Calculated properties

Crystal & Space group & System & Functional & Computed direct gap E_g,dir [eV] & observed \\
\hline
CuAu-ordered Ga0.5Al0.5N & P-4m2, no. 115 & -1% (001) biaxial strain & GW (G0W0 from PBE) & 4.160 & - \\
monoclinic ordered Sn0.0625Ge0.1875Si0.75 & Cm, no. 8 & - & PBE & 0.432 & - \\
alumotantite (aluminium tantalate) & - & -3% (100) biaxial strain & HSE06@PBE & 5.465 & - \\
trigonal lanthanum scandate & P3m1, no. 156 & - & PBE0 & 6.177 & LaScO3 (Pnma): band gap = 6.0 eV (onset of optical conductivity) \\